Calculated properties

Within SevenNet-l3i5 (machine-learned potential), Si3SnC2 [P321] is found to have an atomic volume of 14.9 Å^3/atom.

triclinic Sc8AlInN10 [P-1] was studied in GGA-PBE, where its electron effective mass m* equals 0.33 m_0.

The (001) face of KCl (12.4 Å thick layer) was studied in PBE+D3(BJ), where its E_vac − E_VBM equals 6.22 eV. Measurements on KCl (Fm-3m) find an ionisation energy of 8.6 eV (slow-electron absorption).

Within Buckingham (force field), orthorhombic TiO2 [Pnma] is found to have an atomic volume of 17.1 Å^3/atom. In the lab, TiO2 (P42/mnm) shows a volume of 10.41 Å³/atom (diffraction).

Within r²SCAN, the (010) face of cotunnite-type CaH2 (7.1 Å thick layer) is found to have an E_vac − E_VBM of 4.78 eV.

A freestanding sheet of β-H2CdO2 (2 monolayers) was studied in PBEsol+D3(BJ), where its CBM depth below vacuum equals 2.25 eV.

The (100) surface of HfNi2GaAs [I4mm] (7.6 Å film) was studied in GGA-PBEsol, where its DOS within ~0.2 eV of E_F equals 0.691 states/eV per atom.

Within r²SCAN, the (100) face of orthorhombic NiGe [Pnma] (5.3 Å thick layer) is found to have a vacuum work function of 4.60 eV.

A freestanding sheet of trigonal HfSTe [P3m1] (4 monolayers) was studied in PBE+D3(BJ), where its DOS within ~0.2 eV of E_F equals 0.221 states/eV per atom.

Within MACE-MPA-0 (machine-learned potential), cubic Ta6GaGe [Pm-3] is found to have a ΔH_mix relative to Ta3Ge (Pm-3n) and Ta3Ga (Pm-3n) of -4.212 meV atom⁻¹.

Within optB88-vdW, the (11-20) surface of InGaAs2 [P3m1] (8.4 Å film) is found to have an E_vac − E_VBM of 5.20 eV.

Within PW91, the (110) face of W (11.2 Å thick layer) is found to have a DOS within ~0.2 eV of E_F of 0.672 states/eV per atom.

Within GGA-PBEsol, orthorhombic Ta2WMoSi8 [Cmm2] is found to have a formation energy per atom of -0.51 eV per atom.

Within PET-OMat-S (machine-learned potential), neutral antisite Al on the Ga sublattice (site 1 of 5) in monoclinic Ga5AlN6 [Cm] (24-atom supercell, elemental reference states) is found to have a formation enthalpy of -1.88 eV.

The neutral Se vacancy (site 1 of 2) in trigonal Mo2SSe2Te [P3m1] (supercell of 24 atoms) was studied in PBE+D3(BJ) (remark: doubtful), where its M_tot per cell equals 0.115 Bohr magnetons and its maximum spin magnetic moment on a single atom equals 0.035 Bohr magnetons.

The (11-20) face of hexagonal BaSi2 [P6/mmm] (4.1 Å thick layer) was studied in GGA-PBE, where its vacuum work function equals 3.30 eV.

rhombohedral HfWCGe [R3m] was studied in r²SCAN, where its DOS within ~0.4 eV of E_F equals 0.325 states/eV per atom.

The (10-10) face of 4H-SiC [P6_3mc] (slab thickness 8.0 Å, H-passivated) was studied in GGA-PBE, where its CBM depth below vacuum equals 2.28 eV.

Within GGA-PBEsol, the (10-10) face of rhombohedral Ti3Nb3Bi2 [R32] (4.3 Å thick layer) is found to have an E_surf of 1.50 J m⁻².

The (110) face of tetragonal SnSe2 [I-42d] (8.9 Å thick layer) was studied in PW91, where its CBM depth below vacuum equals 4.91 eV. Measurements on SnSe2 (P-3m1) find an electron affinity of 5.18 eV (n-type).

Within r²SCAN, the neutral Sc vacancy (site 1 of 3) in monoclinic YSc3AlN5 [Cm] (supercell of 50 atoms) (remark: doubtful: the moment doesn't fit the electron count, so bands are partly filled on this k-mesh) is found to have a M_tot per cell of 1.879 Bohr magnetons and a maximum spin magnetic moment on a single atom of 0.590 Bohr magnetons.

The (110) face of tetragonal Fe2CoNi [P4/mmm] (4.1 Å thick layer) was studied in AM05, where its DOS within ~0.2 eV of E_F equals 0.836 states/eV per atom, its electron spin polarization in an energy window around E_F equals -61.45 % and its maximum spin magnetic moment on a single atom equals 2.928 Bohr magnetons.

The (010) face of monoclinic AgAlSSe [Cc] (4.2 Å thick layer) was studied in PBE+D3(BJ), where its CBM depth below vacuum equals 3.49 eV.

SnCSi4 [P2/c] was studied in r²SCAN (remark: doubtful: it includes the strain energy of another functional's geometry), where its formation energy per atom equals 0.29 eV per atom.

Within GGA-PBEsol, a substitutional Sn impurity at the Sb site in cubic AgCdSb [F-43m] (site fraction 1/8) is found to have a DOS within ~0.4 eV of E_F of 0.340 states/eV per atom.

The (11-20) surface of wurtzite MgO [P63mc] (13.2 Å film) was studied in r²SCAN, where its E_surf equals 1.55 J m⁻². In the lab, MgO (Fm-3m) shows a surface energy of 1.2 J/m² (298 K).

The (110) face of zincblende CdSe (6.5 Å thick layer) was studied in LDA, where its CBM depth below vacuum equals 4.48 eV. Measurements on CdSe (P63mc) find an electron affinity of 4.95 eV (approximate value).

Within GGA-PBEsol, the (110) face of cubic CoFe [Pm-3m] (6.0 Å thick layer) is found to have a computed energy gap of 0.00 eV. Measurements on bulk CoFe (phase not stated) find a band gap of 0 eV (metallic, no gap).

Within PET-OMat-S (machine-learned potential), a neutral P vacancy (5-fold site) in LaP5 [P21/m] (36-atom cell, La-rich) is found to have a formation enthalpy of 0.38 eV.

The (0001) face of hexagonal Cu3Sn [P6_3/mmc] (8.6 Å thick layer) was studied in GGA-PBEsol, where its DOS within ~0.2 eV of E_F equals 0.283 states/eV per atom.

The neutral Zr vacancy (site 1 of 2) in monoclinic HfZr2TiO8 [Pm] (supercell of 24 atoms) was studied in r²SCAN, where its computed largest spacing between adjacent energy levels near the Fermi level equals 3.062 eV and its computed electronic gap between occupied and empty levels equals 3.062 eV.

The (010) face of orthorhombic TiMo [Cmmm] (13.8 Å thick layer) was studied in LDA, where its E_surf equals 2.53 J m⁻².